First-principles data

Task: estimate the DFT-r2SCAN result for rhombohedral B3Al2N3P2 (space group R3m).
Answer: calculated band gap 0.00 eV

Task: estimate the DFT-r2SCAN result for cubic K2PdH6 (space group Fm-3m).
Answer: volume per atom 14.9 Å³ per atom

Task: estimate the PET-OMAD-S+D3(BJ) (machine-learned potential) result for rhombohedral indium monotelluride (space group R3m).
Answer: volume per atom 32.7 Å³ per atom
In the lab, InTe (Fm-3m) shows a volume of 29.22 Å³/atom (diffraction).

Q: What does HSE12 give for monoclinic nitrosyl chloride (space group P2_1/c) (at p = 6 GPa)?
A: The calculated band gap is 2.91 eV.

Task: estimate the DFT-PBEsol result for cubic AuSnBi (space group F-43m) (remark: without LO-TO splitting).
Answer: maximum zone-center phonon frequency (no LO-TO splitting) 96 1/cm

Q: What does MACE-MPA-0 (machine-learned potential) give for rock-salt gallium phosphide (space group Fm-3m)?
A: The volume per atom is 16.8 Å³ per atom.
Experiment gives GaP (F-43m) a volume of 20.24 Å³/atom (diffraction).

Task: estimate the r2SCAN+D3(BJ) result for rhombohedral gallium(II) sulfide (space group R-3m) (-1.5% strain along the [0001] axis, no transverse cell relaxation).
Answer: mean nearest-neighbour distance 2.327 angstrom, minimum first-shell coordination distance d_min of S 2.327 angstrom and distance from sulfur to the furthest atom in its first coordination sphere 2.327 angstrom

Task: estimate the RS-DDH result for rhombohedral Pb3SnO6 (space group R-3) (uniaxial [11-20] strain of +1%).
Answer: calculated E_g^dir 2.520 eV

Task: estimate the DFT-HSE06 result for tetragonal CdPbSb2 (space group I-42d).
Answer: formation energy from the elements 0.00 eV atom⁻¹

Task: estimate the DFT-r2SCAN result for CsRbOsO2F4 (space group Cm) (remark: doubtful).
Answer: effective mass of electrons 4.46 m_0

Q: What does DFT-r2SCAN give for zinc telluride?
A: The direction-averaged lattice contribution to the thermal conductivity at 300 K is 21.35 W/(m K) and the Tr(κ_L)/3 at 300 K with zero isotopic mass variance is 22.38 W/(m K).
When it is measured, the thermal conductivity is 0.18 W/(cm K) (300 K, lattice part).

Task: estimate the DFT-r2SCAN result for Mo6IrPt (space group Pm-3).
Answer: volume per atom 15.5 Å³ per atom

Task: estimate the DFT-r2SCAN result for TaNiSi (space group F-43m) (at 5 GPa).
Answer: a 5.586 angstrom, D_calc 10.20 g/cm³, mean nearest-neighbour distance 2.419 angstrom, minimum first-shell coordination distance d_min of Ta 2.419 angstrom, distance from tantalum to the furthest atom in its first coordination sphere 2.419 angstrom and volume change -2.329 %

Q: What does DD-RSH-CAM give for TaNO (space group C2/m)?
A: The calculated band gap is 3.87 eV.
Experimentally, it has a band gap of 2.03 eV (powder, optical).

Task: estimate the BEEF-vdW result for orthorhombic HRhS2 (space group Pmn2_1) (under biaxial strain of +1% in the (010) plane).
Answer: lowest Γ-point phonon frequency excluding acoustic modes (imaginary reported as negative) 82.26 1/cm

Task: estimate the DFT-PBEsol result for Pb2Sn3HgS6 (space group Cm).
Answer: B_0 40 GPa

Task: estimate the DFT-PBEsol result for orthorhombic MgBeC4 (space group Cmmm).
Answer: lowest Γ-point phonon frequency excluding acoustic modes (imaginary reported as negative) -373.0 1/cm, orientationally averaged electronic relative permittivity ε_r,∞ 5.286 and isotropically averaged refractive index n(λ → ∞) 2.299

Task: estimate the SG4 result for tetragonal IrPtSn4 (space group P4/mmm).
Answer: volume per atom 21.6 Å³ per atom

Task: estimate the DFT-r2SCAN result for tetragonal Cu3AsS4 (space group I-42m).
Answer: density of states N(E) averaged over approximately E_F ± 0.2 eV 0.077 states/eV per atom

Task: estimate the PET-OMat-S (machine-learned potential) result for NaAg2GaCl6 (space group R3) (remark: without LO-TO splitting).
Answer: maximum zone-center phonon frequency (no LO-TO splitting) 263 1/cm

Task: estimate the RS-DDH result for CaAg2SnSe4 (space group I-4).
Answer: calculated E_g^dir 1.633 eV

Task: estimate the DFT-r2SCAN result for hexagonal TaVB4 (space group P6/mmm) (1/1 superlattice).
Answer: ρ_0 × λ (∥ c) 7.889 10⁻¹⁶ Ω m²

Task: estimate the MACE-MPA-0 (machine-learned potential) result for MgZnTe2 (space group R3m).
Answer: volume per atom 32.2 Å³ per atom

Task: estimate the DFT-r2SCAN result for AlB2-type WB2 (space group P6/mmm).
Answer: density of states N(E) averaged over approximately E_F ± 0.2 eV 0.442 states/eV per atom and average Fermi velocity 7.548 10⁵ m/s